{"formula": "AlB2-type TaB2", "sg": "P6/mmm", "xc": "HSE06", "formation energy [eV per atom]": -0.7, "observed": "formation enthalpy -52 kcal/mol (AlB2 type, 298 K)"}
{"formula": "NaCl-type ThC", "xc": "PBEsol", "lattice constant a [Å]": 5.294, "observed": "a = 5.34 Å (fcc)"}
{"formula": "alpha-BaZn₂As₂", "sg": "Pnma, orthorhombic", "xc": "r2SCAN+D4", "formation energy [eV per atom]": -0.8}
{"formula": "orthorhombic Cs1 Gd1 Te3 Zn1", "sg": "Cmcm, orthorhombic", "xc": "revPBE", "spin moment of Gd [μB]": 6.90}
{"formula": "marshite (CuI)", "xc": "r2SCAN", "formation energy [eV per atom]": -0.2, "observed": "formation enthalpy -68 kJ/mol, or -0.352 eV/atom (cubic, 298 K)"}
{"formula": "LiAlO2", "sg": "P41212", "xc": "vdW-DF-cx", "lattice constant a [Å]": 5.189, "lattice constant c [Å]": 6.306, "observed": "a = 5.17, c = 6.295 Å (diffraction)"}
{"formula": "rock-salt BaSe", "case": "cell and ions relaxed in r2SCAN+rVV10", "xc": "RPA", "bulk modulus [GPa]": 41, "observed": "bulk modulus 39.6 GPa (298 K, isothermal)"}
{"formula": "monoclinic As1 Se2 Tl1", "sg": "P2₁/c, monoclinic", "xc": "r2SCAN+rVV10", "formation energy [eV per atom]": -0.3}
{"formula": "orthorhombic B1 Cr1", "sg": "Cmcm, orthorhombic", "xc": "LDA", "lattice constant a [Å]": 2.869, "lattice constant b [Å]": 7.717, "lattice constant c [Å]": 2.871, "observed": "a = 2.978, b = 7.87, c = 2.935 Å (on the paper's own axes)"}
{"formula": "trigonal Eu1 P2 Zn2", "sg": "P3̄m1, trigonal", "xc": "r2SCAN+rVV10", "spin moment of Eu [μB]": 6.78}
{"formula": "hauerite (MnS2)", "sg": "Pa-3", "xc": "MACE-MPA-0 (a learned potential that was trained on PBE), at its own relaxed structure and not DFT's", "volume [Å³ per atom]": 18, "observed": "volume 18.76 Å³/atom (diffraction)"}
{"formula": "monoclinic Na6 O1 S8 Si3", "sg": "P2₁/c, monoclinic", "xc": "PBE", "volume [Å³ per atom]": 23}
{"formula": "orthorhombic Cs1 I3 Sn1", "sg": "Pnma, orthorhombic", "xc": "r2SCAN", "remark": "it relaxed far from the starting structure", "formation energy [eV per atom]": -1.1}
{"formula": "trigonal F6 Rb2 Zr1", "sg": "P3̄m1, trigonal", "xc": "PBE+D3", "calculated band gap [eV]": 6.9}
{"formula": "rhombohedral PrAlO₃", "xc": "vdW-DF3-opt2", "formation energy [eV per atom]": -3.5}
{"formula": "orthorhombic Cs2 Ge3 Te8 Zn1", "sg": "P2₁2₁2₁, orthorhombic", "xc": "AM05", "formation energy [eV per atom]": -0.4}